According to PET-OMat-S (machine-learned potential), MgCd5Se4Te2 in P3m1, trigonal (remark: without LO-TO splitting) has a top zone-centre optical mode of 246 cm^-1.

According to DFT-PBEsol, GeSi3 in P-6m2 (remark: without LO-TO splitting) has a top zone-centre optical mode of 492 cm^-1. Measurements on Si0.75Ge0.25 (diamond-type random alloy, Fd-3m) find a highest zone-centre phonon of 502 cm⁻¹ (film, 300 K, Raman scattering).

According to PET-OMat-S (machine-learned potential), ScNiCoIn in F-43m, cubic (remark: without LO-TO splitting) has a top zone-centre optical mode of 243 cm^-1.

According to DFT (LDA), GeAs2Te4 in R-3m, rhombohedral (-2.4% strain applied along the [1-100] axis) (remark: without LO-TO splitting) has a top zone-centre optical mode of 203 cm^-1.

According to DFT-PBEsol, RbNaMg2Bi2 in P4mm (remark: without LO-TO splitting) has a top zone-centre optical mode of 251 cm^-1.

At the hybrid DFT (HSE06) level, CaMnF6 in R-3, rhombohedral (uniaxial [0001] strain of -4.5%, laterally clamped) (remark: without LO-TO splitting) shows a top zone-centre optical mode of 655 cm^-1.

According to DFT-PBEsol, InBiTa2O8 in P-1 (-1.6% biaxial strain in the (001) plane) (remark: without LO-TO splitting) has a top zone-centre optical mode of 854 cm^-1.

At the DFT-PBEsol level, V6PtNi in Pm-3 (remark: without LO-TO splitting) shows a top zone-centre optical mode of 313 cm^-1.